We ran PBEsol on rhombohedral Cd₂SnSiO₆ (space group R3) (-3.6% biaxial (101̄0) strain at constant perpendicular cell length) and found that its CBM effective mass is 0.24 m0.

Experimentally, unstrained LaScO3 (Pnma) has a volume of 13.31 Å³/atom (diffraction). We ran PET-OMat-S (machine-learned potential) on orthorhombic LaScO3 (space group Pnma) (+2% biaxial strain in the (001) plane) and found that its volume per atom is 13.9 A^3/atom.

When trigonal TaWC (space group P3m1) is calculated with LAK, the formation energy per atom is -0.35 eV per atom.

We ran PET-OMat-S+D3(BJ) (machine-learned potential) on trigonal ordered SnS₁.₂₅Se₀.₇₅ (space group P3m1) and found that its single-crystal elastic constant C44 is 10.39 GPa and its Poisson's ratio (Voigt–Reuss–Hill average) is 0.249.

We ran PBE on Au2SiP2 (space group Cmcm) (at 3 GPa) and found that its D(E) averaged from about 0.2 eV below to about 0.2 eV above EF is 0.332 states/eV per atom.

When orthorhombic Hf₂MoN₃ (space group Immm) (external pressure of 12 GPa) is calculated with PBE, the D(E) averaged from about 0.2 eV below to about 0.2 eV above EF is 0.361 states/eV per atom.

When unstrained ZnS (4H, P63mc) is measured, the band gap is 3.85 eV. When 4H-ZnS (space group P6₃mc) (+3% biaxial strain parallel to (0001)) is calculated with HSE06@PBE, the calculated lowest direct band-gap energy E_dir is 3.021 eV.

As measured, GaAlO3 (alloy, R-3c) has a band gap of 6.45 eV (film, XPS energy-loss onset). When monoclinic GaAlO₃ (space group Cm) (+1.6% axial strain along [001] at fixed cross-section) is calculated with HSEsol, the calculated lowest direct band-gap energy E_dir is 4.981 eV.

We ran PBEsol on rhombohedral MgHgZn₄S₆ (space group R3m) and found that its formation energy per atom is -0.76 eV per atom.

We ran r2SCAN on a nanosheet of BiSc₅Se₂Te₇ and found that its calculated band gap Eg is 1.03 eV.

When TiSi3C4 (space group P-4m2) (-1.2% uniaxial strain along [001]) is calculated with MACE-MPA-0 (machine-learned potential), the volume per atom is 11.2 A^3/atom.

When Ge3Sn3N8 (space group R-3m) (+2% biaxial strain in the (11-20) plane) is calculated with PBEsol, the strain along the (112̄0) plane normal is -0.929 %.

We ran PET-OMat-S (machine-learned potential) on rhombohedral Cd₅Hg₃S₄Se₄ (space group R3m) (remark: without LO-TO splitting) and found that its highest-frequency Γ mode without LO–TO splitting is 270 cm^-1.

When HfTa2Nb2C5 (space group Cm) is calculated with PBEsol, the length of lattice vector a is 10.01 angstrom, the length of lattice vector b is 4.465 angstrom, the lattice parameter c is 7.076 angstrom, the mass density is 11.67 g/cm³, the mean NN distance is 2.222 angstrom and the β (conventional cell) is 135.0 °.

We ran revTPSS on monoclinic Sn₂GeSiO₈ (space group Pm) and found that its CBM effective mass is 0.23 m0.

Experimentally, SrTiO3 (Pm-3m) has a volume of 11.85 Å³/atom (diffraction). We ran PBEsol on cubic perovskite SrTiO₃ and found that its volume per atom is 11.9 A^3/atom.

We ran r2SCAN on monoclinic ordered HgS₀.₇₅Se₀.₂₅ (space group C2/m) and found that its D(E) averaged from about 0.2 eV below to about 0.2 eV above EF is 0.395 states/eV per atom.

When tetragonal Pb₂BiNbO₆ (space group P4/mmm) is calculated with SevenNet-l3i5 (machine-learned potential), the formation energy per atom is -1.42 eV per atom.

We ran r2SCAN on rhombohedral ScBi₂GaO₆ (space group R3̄) (-2% biaxial strain parallel to (0001)) and found that its CBM effective mass is 0.44 m0.

We ran r²SCAN+rVV10 on orthorhombic AlOCl (space group Pmmn) (uniaxial strain ∥ [100]: -1%) (remark: without LO-TO splitting) and found that its highest-frequency Γ mode without LO–TO splitting is 823 cm^-1.

We ran PBEsol on rhombohedral GaScO₃ (space group R3m) (remark: doubtful: the cell is unstable against strain in DFT) and found that its single-crystal elastic constant C11 is 247.8 GPa, its single-crystal elastic constant C12 is 243.5 GPa, its single-crystal elastic constant C13 is 73.32 GPa, its single-crystal elastic constant C33 is 278.8 GPa and its single-crystal elastic constant C44 is 54.04 GPa.

We ran HSE06@PBE on monoclinic LiBiBr₄ (space group C2/m) and found that its calculated lowest direct band-gap energy E_dir is 3.479 eV.

When cubic FeCoTi₄O₈ (space group F4̄3m) is calculated with PBEsol, the volume per atom is 10.4 A^3/atom.

When tetragonal SrSnO₃ (space group I4/mcm) is calculated with PBEsol+D3(BJ), the formation energy per atom is -2.43 eV per atom.

When tetragonal TiRuIrAl (space group P4mm) (+2% axial strain along [110] at fixed cross-section) is calculated with r2SCAN, the lowest q = 0 optical phonon frequency ν_opt (minus sign if imaginary) is 134.2 cm^-1.

When trigonal GeSi₂C₂Sn (space group P3m1) (+2.25% biaxial strain parallel to (0001)) is calculated with PBEsol, the strain along the (0001) plane normal is -0.804 %.

We ran PBE on orthorhombic ZrSi₂O₆ (space group C222) and found that its volume per atom is 17.4 A^3/atom.

We ran r2SCAN on ilmenite-type ZnSiO₃ (space group R3̄) (remark: doubtful: it includes the strain energy of another functional's geometry) and found that its ΔE (vs. Ibam phase) is 70.07 meV atom⁻¹.

When hexagonal-diamond Ge (space group P63/mmc) (+3.6% biaxial strain in the (10-10) plane) is calculated with PET-OMat-S (machine-learned potential), the energy difference ΔE with respect to the unstrained lattice is 22.59 meV atom⁻¹ and the half-trace of the in-plane stress tensor (compression negative) is 4.064 GPa.

When hexagonal ordered In₀.₅Ga₀.₅S (space group P6̄m2) is calculated with PBE+D3(BJ), the length of lattice vector a is 3.729 angstrom, the lattice parameter c is 15.79 angstrom, the mass density is 4.342 g/cm³ and the mean NN distance is 2.441 angstrom.

When orthorhombic In₂GaAlSb₄ (space group Pmm2) (uniaxial strain ∥ [010]: -1%) is calculated with LDA, the length of lattice vector a is 4.441 angstrom, the length of lattice vector b is 8.792 angstrom, the lattice parameter c is 6.296 angstrom, the mass density is 5.494 g/cm³, the mean NN distance is 2.679 angstrom and the min. Sb–1NN distance is 2.637 angstrom.

When tetragonal K₃Ru₂OBr₁₀ (space group I4/mmm) is calculated with MACE-MPA-0 (machine-learned potential) (remark: without LO-TO splitting), the highest-frequency Γ mode without LO–TO splitting is 870 cm^-1.